First-principles data

wurtzite InP (P6₃mc, no. 186), -1.6% uniaxial strain along [1-100]
functional: SevenNet-l3i5 (machine-learned potential)
lowest zone-centre optic mode frequency (negative when imaginary): 68.88 cm^-1

Ga₃PAsSb (Imm2, no. 44)
functional: PET-OMAD-S+D3(BJ) (machine-learned potential)
incompressibility: 68 GPa

rock-salt HfN (Fm3̄m, no. 225)
functional: GGA-PBEsol
atomic volume: 11.4 Å3/atom
measured: volume 11.53 Å³/atom (diffraction)

Pb₂SeCTe₅ (P3m1, no. 156)
functional: r²SCAN
remark: doubtful: it includes the strain energy of another functional's geometry
E_f: 0.39 eV/atom

MnFe₇ (P2/m, no. 10), +3% biaxial strain in the (001) plane
functional: GGA-PBE
remark: doubtful
strain energy E_s: 19.79 meV/atom

anatase-type ZrO₂ (I4₁/amd, no. 141)
functional: rigid-ion Morse (force field)
atomic volume: 14.2 Å3/atom
measured: ZrO2 (P21/c): volume 11.88 Å³/atom (diffraction)

TiNBr (Cmmm, no. 65), at 6 GPa
functional: r²SCAN
density of electronic states g(E) within roughly 0.2 eV on either side of the Fermi level: 0.237 states/eV per atom

Co3Cu3Cd2N2 (P-4m2), +1.6% biaxial strain in the (001) plane
functional: r²SCAN
remark: doubtful
atomic volume: 11.8 Å3/atom